HSE03 gives Zn2Co2N in P4/mmm a volume of 11.6 Å³/atom. SCAN gives the Cu-Au-In compound Cu2AuIn2 in P3m1, #156 (using the Ni2AuIn2 cell parameters) a density of states within about 0.2 eV of the Fermi level of 0.233 states/eV per atom. PBEsol predicts that CoTe5 in P2/m has a density of states within about 0.2 eV of the Fermi level of 0.598 states/eV per atom. HSE06 gives SrRu2GeAs in I4mm (+1% biaxial strain in the (001) plane) a lowest optical phonon at the zone centre (negative if imaginary) of 116.0 cm⁻¹. r2SCAN gives the Au-Cu compound AuCu2 in Immm, #71 a volume of 13.6 Å³/atom. PET-OMAD-S (machine-learned potential) predicts that the magnesium vanadium nitride MgVN2 in R-3m, #166 has a volume of 9.0 Å³/atom. LDA predicts that Ga2AlN2P in P3m1 (+2% biaxial strain in the (11-20) plane, other dimensions held) has a density of states within about 0.2 eV of the Fermi level of 0.080 states/eV per atom. HSE06 gives GeO2 in Pa-3 a volume of 8.5 Å³/atom. In the lab, GeO2 (P42/mnm) shows a volume of 9.26 Å³/atom (diffraction). r2SCAN predicts that the Mg-Sn compound Mg2Sn3 in R-3m, #166 has a lowest optical phonon at the zone centre (negative if imaginary) of -26.64 cm⁻¹. HSE06+BSE predicts that KHO in P21 has a binding energy of the lowest direct exciton of 1.091 eV and a refractive index at 589 nm with excitons of 1.690. In the lab, KHO (P21/m) shows a refractive index of 1.497 (at 589 nm, greatest principal value). PBEsol gives Sn4STe3 in R-3m, #166 a formation energy of -0.33 eV/atom. PBEsol predicts that CsKRb2Mg4Bi4 in I4mm has an elastic Debye temperature of 154.5 K. HSE06 predicts that the lead cadmium telluride PbCd2Te3 in Pmn2_1, #31 has a volume of 38.8 Å³/atom. r2SCAN predicts that WC-type HfS in P-6m2 (-2.4% biaxial strain in the (11-20) plane) has a volume of 16.7 Å³/atom. r2SCAN predicts that HfSiC2 in P6_3mc, #186 has a formation energy of -0.21 eV/atom. r2SCAN gives the Nb-Ga compound Nb5Ga in Cmmm, #65 (remark: without LO-TO splitting) a highest zone-center phonon of 241 cm-1.